Within r²SCAN+rVV10, C14H17FO4 in P-1, No. 2 is found to have a heat of formation of -0.36 eV atom⁻¹. Within r2SCAN, NPtTi3 in I4/mcm, No. 140 is found to have a heat of formation of -1.36 eV atom⁻¹. Within r2SCAN, MgY in P4/nmm, No. 129 is found to have a heat of formation of -0.04 eV atom⁻¹. In the lab, MgY (Pm-3m) shows a formation enthalpy of -25.2 kJ/mol, or -0.1306 eV/atom (powder). F6FrRb5 in C2/m, No. 12 was studied in r2SCAN, where its heat of formation equals -2.84 eV atom⁻¹. Within r2SCAN, NaB3S5 in P1 is found to have a heat of formation of -0.68 eV atom⁻¹. AsCoTa in Pnma, No. 62 was studied in r2SCAN, where its heat of formation equals -0.37 eV atom⁻¹. Within r2SCAN, AlGe in Imm2 is found to have a heat of formation of 0.07 eV atom⁻¹. Within r²SCAN+U, A-site-ordered perovskite BiCu3Mn4O12 is found to have a heat of formation of -1.50 eV atom⁻¹. Within r2SCAN, Au12CrZn3 in P4/mmm, No. 123 is found to have a heat of formation of -0.10 eV atom⁻¹. LiS3ThTl in Cmcm, No. 63 was studied in r²SCAN+rVV10, where its heat of formation equals -1.61 eV atom⁻¹. Within r2SCAN, Co4Fe3Ti in Pmmm, No. 47 is found to have a heat of formation of -0.24 eV atom⁻¹. Within r2SCAN, Nb5Si4 in P6_3/mcm, No. 193 is found to have a heat of formation of -0.62 eV atom⁻¹.